Benchmark for YCu (Pm-3m)

C12: calculated: SevenNet-l3i5 (machine-learned potential) 52.75 GPa; r²SCAN 49.9 GPa; MACE-MPA-0 (machine-learned potential) 52.38 GPa; PET-OMat-S (machine-learned potential) 49.16 GPa; PBE 47.79 GPa; PBEsol 54.7 GPa; PET-MAD-S 1.6 (machine-learned potential) 46.55 GPa; rVV10 51.26 GPa; AM05 60.44 GPa; PET-OMAD-S (machine-learned potential) 52.62 GPa | lab: 48.4 GPa (300 K, experiment quoted from Morris et al. 2004); 47.7 GPa
Poisson's ratio: calculated: PET-OMAD-S (machine-learned potential) 0.299; PET-OMat-S (machine-learned potential) 0.292; rVV10 0.296; SevenNet-l3i5 (machine-learned potential) 0.345; PBE 0.284; r²SCAN 0.29; PBEsol 0.29; MACE-MPA-0 (machine-learned potential) 0.291 | lab: 0.3 (from measured elastic constants)
Superconducting temperature: calculated: r²SCAN, by McMillan's formula 0.34 K; r²SCAN, by Allen and Dynes formula 0.34 K; r²SCAN 0.29 K | lab: 0.33 K (B2 (CsCl type))
Band gap: calculated: r²SCAN 0.00 eV; LDA 0.00 eV; r²SCAN+rVV10 0.00 eV; MS2 0.00 eV; SCAN 0.00 eV; optB88-vdW 0.00 eV; HSE06 0.00 eV; BLYP 0.00 eV; revPBE 0.00 eV; PBE 0.00 eV; AM05 0.00 eV; TPSS 0.00 eV; PW91 0.00 eV; PBEsol 0.00 eV | lab: 0 eV (B2 (CsCl type), a metal, no gap)